Calculated properties

[DFT (PBEsol)] MgBe2H6 in C222, no. 21: D_calc = 0.935 g cm⁻³, average nearest-neighbor distance = 1.464 Å, cell parameter a = 4.276 Å, b-axis lattice constant = 8.160 Å, cell length c = 4.926 Å, Mg-site bond length averaged over the 4 nearest neighbours = 1.851 Å
[DFT (PBE)] AlB2-type tantalum diboride in P6/mmm, no. 191, ε_biax = +1.5% in the (0001) plane: lowest optical phonon frequency at Γ (imaginary shown as negative) = 386.6 cm^-1
[DFT (PBE)] GaVC2 in P6_3mc, no. 186: lowest optical phonon frequency at Γ (imaginary shown as negative) = 81.08 cm^-1
[DFT (PBE)] WIrO4 in Pmmm, no. 47: DOS within ~0.4 eV of E_F = 0.476 states/eV per atom
[DFT (PBE)] ordered Zr0.25Ti1.75N in Amm2, no. 38, -3% [001] uniaxial strain: largest Ti–ligand distance in the first coordination shell = 2.127 Å, average strain perpendicular to the loading direction = 0.639 %
[PET-OMAD-S (machine-learned potential)] ordered In0.5Ga0.5As0.5Sb0.5 in Pmm2, no. 25, ε_biax = +1.5% in the (001) plane (remark: without LO-TO splitting): highest-frequency Γ mode without LO–TO splitting = 214 cm^-1
[DFT (PBEsol)] ordered Mg0.75Cd0.25O in Pm-3m, no. 221, ε_biax = +1% in the (001) plane: lowest optical phonon frequency at Γ (imaginary shown as negative) = 135.2 cm^-1, average high-frequency dielectric constant = 3.981, long-wavelength index of refraction (isotropic average) = 1.995, refractive index difference n_e − n_o = -0.007
[DFT (PBEsol)] W2MoS6, nanosheet, in-plane strain: +1%, biaxial: ionization potential (IP) = 5.84 eV
[optB88-vdW] ScInSi2O7 in C2, no. 5, at 6 GPa: CBM effective mass = 0.54 mₑ
[MACE-MPA-0 (machine-learned potential)] ordered TaAs0.5P0.5 in P-6m2, no. 187: volume per atom = 16.3 A^3/atom
[DFT (PBEsol)] Ge2N2O in Cmc2_1, no. 36: cell parameter a = 9.344 Å, b-axis lattice constant = 5.783 Å, cell length c = 5.127 Å, D_calc = 4.538 g cm⁻³; vs measured: a = 9.312, b = 5.755, c = 5.105 Å (time-of-flight neutron diffraction, on the paper's own axes)
[DFT (PBE)] NaNbS3 in R3c, no. 161: hole effective mass m_h* harmonically averaged over directions = 0.931 mₑ
[DFT (PBE)] SmZnSi in P4/nmm, no. 129, -4.5% uniaxial deformation along [100], cell otherwise fixed: magnetic moment = 2.01 Bohr magnetons per atom
[hybrid DFT (HSE06)] ScSbSeTe2, nanosheet: calculated minimum vertical band gap = 1.377 eV
[DFT (PBE)] GeSn2N4 in P21/m, +2% biaxial strain in the (001) plane: calculated minimum vertical band gap = 0.247 eV
[r2SCAN+rVV10] ordered Hf0.25Zr0.75Se2 in P-3m1, no. 164, +1.5% biaxial strain in (0001), no Poisson relaxation: calculated bandgap energy = 0.69 eV
[hybrid DFT (HSE06)] MnFePtAl in F-43m, no. 216: largest single-site spin moment (m_max) = 3.737 μ_B
[DFT (PBEsol)] Na4CuPdF8 in P-1, no. 2, ε_biax = +2.4% in the (001) plane: volume per atom = 13.1 A^3/atom
[DFT (PBEsol)] germanium(II) sulfide, nanosheet: mean 2D Young's modulus = 68.31 N/m
[DFT (PBE)] Ba2GaTaO6 in P4/mmm, no. 123, ε_biax = +2.4% in the (100) plane: elastic strain energy = 12.35 meV atom⁻¹, mean in-plane stress σ_∥ (positive = tensile) = 5.710 GPa
[DFT (PBEsol)] ZrTa3Si4 in Pmm2, no. 25 (remark: doubtful: it includes the strain energy of another functional's geometry): formation enthalpy = -0.36 eV atom⁻¹
[DFT (r2SCAN)] Fe4Co5Ni in P4/mmm, no. 123: DOS within ~0.2 eV of E_F = 0.515 states/eV per atom, near-E_F spin polarization = -47.01 %, largest single-site spin moment (m_max) = 2.996 μ_B
[DFT (PBEsol)] MnPtAgGe in F-43m, no. 216: DOS within ~0.2 eV of E_F = 0.360 states/eV per atom, average v_F = 5.783 10⁵ m/s, near-E_F spin polarization = -0.75 %, largest single-site spin moment (m_max) = 3.784 μ_B
[MACE-MPA-0 (machine-learned potential)] ordered CsTa0.5Nb0.5O3 in Fm-3m, no. 225: polycrystalline longitudinal sound velocity = 6.493 km s⁻¹, transverse elastic wave velocity in the polycrystal = 3.816 km s⁻¹, Θ_D (elastic) = 517.1 K